Calculations on rhombohedral HfTi₂MnO₆ (space group R3, No. 146) with PET-OMat-S (machine-learned potential) yield an isotropic shear modulus μ (Hill approximation) of 64.41 GPa, an aggregate Young's modulus Y (VRH) of 171.8 GPa, a c11 of 274.6 GPa, a c12 of 148.9 GPa, a c13 of 119.1 GPa and a c33 of 237.2 GPa.
With DFT-r2SCAN, we obtain for wurtzite AlAs (space group P63mc) an isotropic shear modulus μ (Hill approximation) of 43.76 GPa, an aggregate Young's modulus Y (VRH) of 110.1 GPa, a c11 of 140.2 GPa, a c12 of 50.95 GPa and a c13 of 34.76 GPa. As measured, AlAs (F-43m) has a shear modulus of 44 GPa and a Young's modulus of 116 GPa.
Calculations on trigonal HgCd₂S₂Se (space group P3m1, No. 156) with PET-MAD-S 1.6 (machine-learned potential) yield an isotropic shear modulus μ (Hill approximation) of 14.81 GPa, an aggregate Young's modulus Y (VRH) of 40.72 GPa, a c11 of 76.33 GPa, a c12 of 46.62 GPa, a c13 of 39.29 GPa and a c33 of 83.79 GPa.
Calculations on cristobalite-type germanium dioxide (space group P4₁2₁2, No. 92) with CHGNet 0.3.0 (machine-learned potential) yield an isotropic shear modulus μ (Hill approximation) of 20.50 GPa, an aggregate Young's modulus Y (VRH) of 45.57 GPa, a c11 of 49.28 GPa, a c12 of 5.34 GPa, a c13 of 9.75 GPa and a c33 of 30.35 GPa. In the lab, GeO2 (amorphous) shows a Young's modulus of 43 GPa. In the lab, GeO2 (rutile structure, P42/mnm) shows a shear modulus of 150.8 GPa (298 K, isotropic average).
With MACE-MPA-0+D3(BJ) (machine-learned potential), we obtain for monoclinic Hg₃S₂Se (space group C2, No. 5) an isotropic shear modulus μ (Hill approximation) of 13.53 GPa, an aggregate Young's modulus Y (VRH) of 34.54 GPa, a Poisson's ratio (Voigt–Reuss–Hill average) of 0.276, a polycrystalline P-wave velocity of 2.296 km/s, a transverse sound velocity v_t of the polycrystalline aggregate of 1.277 km/s and a Debye temperature Θ_D from the average sound velocity of 145.1 K.
Calculations on orthorhombic Ga₂CuCo (space group Pmn2₁, No. 31) with PET-OMat-S (machine-learned potential) yield an isotropic shear modulus μ (Hill approximation) of 40.36 GPa and an aggregate Young's modulus Y (VRH) of 108.6 GPa.
Calculations on hexagonal yttrium scandate (YScO₃) (space group P6₃/mmc, No. 194) with MACE-MPA-0 (machine-learned potential) yield an isotropic shear modulus μ (Hill approximation) of 63.95 GPa, an aggregate Young's modulus Y (VRH) of 166.6 GPa, a relative total energy (R3̄ phase taken as zero) of -23.77 meV/atom, a Poisson's ratio (Voigt–Reuss–Hill average) of 0.302, a polycrystalline P-wave velocity of 7.195 km/s and a transverse sound velocity v_t of the polycrystalline aggregate of 3.831 km/s.
Calculations on rhombohedral ZrNb₄N₅ (space group R3̄m, No. 166) with PET-OMat-S (machine-learned potential) yield an isotropic shear modulus μ (Hill approximation) of 85.66 GPa, an aggregate Young's modulus Y (VRH) of 231.9 GPa, a c11 of 380.2 GPa, a c12 of 188.4 GPa, a c13 of 231.8 GPa and a c33 of 311.8 GPa.
Calculations on cubic indium nitride with GFN1-xTB (tight binding) yield an isotropic shear modulus μ (Hill approximation) of 30.73 GPa, an aggregate Young's modulus Y (VRH) of 81.44 GPa, an E − E_WZ of -9.61 meV/atom, a Poisson's ratio (Voigt–Reuss–Hill average) of 0.325, a Vickers hardness (empirical model) of 4.641 GPa and a polycrystalline P-wave velocity of 4.392 km/s. In experiments on InN (P63mc), the Vickers hardness is 11.2 GPa.
With DFT-PBEsol, we obtain for trigonal BeHg₂Te₃ (space group P3m1, No. 156) (remark: doubtful: the k-mesh, or the interpolation on it, may be too coarse) an isotropic shear modulus μ (Hill approximation) of 15.27 GPa, an aggregate Young's modulus Y (VRH) of 41.19 GPa, a c11 of 62.00 GPa, a c12 of 34.79 GPa, a c13 of 32.47 GPa and a c33 of 88.61 GPa.
With PET-OMAD-S (machine-learned potential), we obtain for Al4P2BiSb (space group Pmm2) an isotropic shear modulus μ (Hill approximation) of 29.56 GPa and an aggregate Young's modulus Y (VRH) of 76.45 GPa.
With DFT-r2SCAN, we obtain for stannite-type CZTS an isotropic shear modulus μ (Hill approximation) of 31.88 GPa, an aggregate Young's modulus Y (VRH) of 84.10 GPa, a c11 of 102.8 GPa, a c12 of 66.34 GPa and a c13 of 63.86 GPa.
Calculations on cubic GaSrLi₃Te₄ (space group P4̄3m, No. 215) with SevenNet-0+D3(BJ) (machine-learned potential) yield an isotropic shear modulus μ (Hill approximation) of 10.08 GPa, an aggregate Young's modulus Y (VRH) of 26.65 GPa, a c11 of 42.54 GPa, a c12 of 16.10 GPa, a c44 of 8.40 GPa and a Poisson's ratio (Voigt–Reuss–Hill average) of 0.322.
With CHGNet 0.3.0 (machine-learned potential), we obtain for hexagonal close-packed aluminum an isotropic shear modulus μ (Hill approximation) of 11.78 GPa, an aggregate Young's modulus Y (VRH) of 33.01 GPa, a c11 of 80.46 GPa, a c12 of 50.70 GPa, a c13 of 45.50 GPa and a c33 of 63.68 GPa. As measured, Al (fcc, Fm-3m) has a shear modulus of 25 GPa (298 K) and a Young's modulus of 70 GPa.
With PET-OMat-S (machine-learned potential), we obtain for orthorhombic VWO₄ (space group Cmmm, No. 65) (remark: doubtful: it relaxed to a cell whose proportions differ from the given one's by over 8%) an isotropic shear modulus μ (Hill approximation) of 81.62 GPa and an aggregate Young's modulus Y (VRH) of 216.8 GPa.
Calculations on zinc telluride (ZnTe) with PBE+D3(BJ) yield an isotropic shear modulus μ (Hill approximation) of 19.27 GPa, an aggregate Young's modulus Y (VRH) of 50.92 GPa, a c11 of 63.38 GPa, a c12 of 39.39 GPa and a c44 of 26.48 GPa. In experiments on ZnTe (F-43m), the shear modulus is 23.5 GPa, the Young's modulus is 61 GPa (literature aggregate value), the C11 is 71.34 GPa (cubic, single crystal, 298 K), the C12 is 40.8 GPa (zincblende, 298 K) and the C44 is 32.1 GPa.